The (001) surface of CdC4N2H14Cl4 [P21/c] was studied in band alignment in G0W0 (on r2SCAN's bands) (remark: about 0.3 eV less on a face of like energy), where its IP (G0W0) equals 8.95 eV and its depth of the G0W0 conduction band minimum below the vacuum level at the most stable surface equals 2.84 eV.

Experiment gives TiO(SO4) (Pnma) a volume of 12.95 Å³/atom (298 K, diffraction). titanyl sulfate [No. 62] was studied in DFT (r2SCAN), where its atomic volume equals 14 Å³/atom.

Within hybrid DFT (HSE06), SrWN3 [P1] is found to have a computed smallest direct gap of 2.22 eV and a computed band-gap energy (incl. SOC) of 1.92 eV.

The (1 0 0) surface of Zr2ZnAs [No. 11] was studied in DFT (r2SCAN), where its work function Φ equals 4.2 eV.

Ni5Cu7 [No. 164] was studied in DFT (r2SCAN), where its density equals 9.26 g/cm3, its energy above the convex hull of competing phases equals 13 meV per atom, its E_coh equals 4.20 eV per atom and its density of states at the Fermi energy equals 0.66 per eV per atom.

CoMo3Sb4O4F36 [No. 1] was studied in hybrid DFT (HSE06), where its computed bandgap energy equals 2.9 eV.

A dilute B solute in Ga2Hf5N3 [R-3m] was studied in DFT (r2SCAN), where its N-site substitutional solution enthalpy of B equals -1.24 eV, its solution energy of B on the N site at saturation equals 0.05 eV and its volume change per B atom substituting for N equals 5.9 Å^3.

Within DFT (r2SCAN), the (1 1 2) surface of ordered InAs0.5P0.5 [No. 115] (remark: on (112), next to In and P) is found to have an activation barrier Ea for H2(ads) dissociation calculated with the r2SCAN functional of 0.89 eV, an activation barrier Ea for dissociative adsorption of H2(g) calculated with the r2SCAN functional of 0.843 eV, an E_ads(dissociated H2, adjacent fragments, r2SCAN) of -0.26 eV and a r2SCAN transition-state energy for H2 dissociation of 0.84 eV.

Within r2SCAN+rVV10, the (-1 1 1) surface of Te17Se12 [No. 1] (remark: may be polar) is found to have a surface formation energy of 0.2 J m-2.

ordered CdSe0.5S0.5 [No. 33] was studied in DFT (r2SCAN), where its atomic volume equals 27 Å³/atom.

Within DFT (r2SCAN), La2NiOsO6 [No. 14] is found to have a site magnetic moment (max.) of 1.58 Bohr magnetons, a magnetization of 0.00 T and a ferromagnetic stabilization energy relative to the lowest competing magnetic order of -36 meV per magnetic atom.

Within DFT (r2SCAN), Pd13Sn2 [No. 2] is found to have an atomic volume of 15 Å³/atom.

Ca7HgHf12O32 [Cm] was studied in G0W0 with the Bethe-Salpeter equation (from r2SCAN), where its computed Eg^opt (G0W0+BSE) equals 4.27 eV and its computed exciton binding energy included in the optical gap equals 1.01 eV.

The (0 0 1) surface of YCd2Sn [No. 123] (slab: large) was studied in RPBE, where its adsorption energy of COOH calculated with the RPBE functional equals -1.02 eV, its adsorption energy of HCOO calculated with the RPBE functional equals -2.82 eV and its COOH adsorption energy minus HCOO adsorption energy using the RPBE functional equals 1.806 eV.

FeCr2Te4 [No. 12] was studied in DFT (r2SCAN), where its magnetization M equals 1.4 μB per atom.

Within vdW-DF-cx, zirconium diselenide [No. 164] is found to have an E_form of -1.4 eV per atom.

Mn7Ru3 [No. 4] was studied in DFT (r2SCAN), where its energy cost of the most favourable interchange of two atoms of different species equals 0.13 eV.

Within derived from HSE06, and from the study of doping limits (r2SCAN, against HSE06's band edges), Mg2InTaO6 [No. 146] is found to have an energy difference between the n-type and p-type doping limits of 1.67 eV.

Within the study of a defect (r2SCAN, against HSE06's band edges), Ni_Si in BeZnSi2As4 [No. 82] is found to have an E_form (mid-gap Fermi level, growth conditions favoring the defect) of 1.56 eV and a mid-gap defect formation energy minimised over sites and allowed chemical potentials of 1.56 eV.

The (10-11) surface of KSnAs [No. 186] was studied in r2SCAN+rVV10 (remark: may be polar), where its surface formation energy equals 0.6 J m-2.

Within DFT (r2SCAN), the (0001) surface of LiMoN2 [No. 160] (slab: large) is found to have an adsorption energy of OH calculated with the r²SCAN functional of -0.614 eV.

Mg8Cd3ZnS12 [No. 1] was studied in r2SCANh, where its atomic volume equals 23 Å³/atom.

Within r2SCAN+U, TiV3O9 [No. 9] is found to have a modulus of rigidity of 29 GPa and a Young's modulus (Y) of 71 GPa.

GaAsO2 [No. 194] was studied in DFT (r2SCAN), where its magnetization M equals 0.0 μB per atom.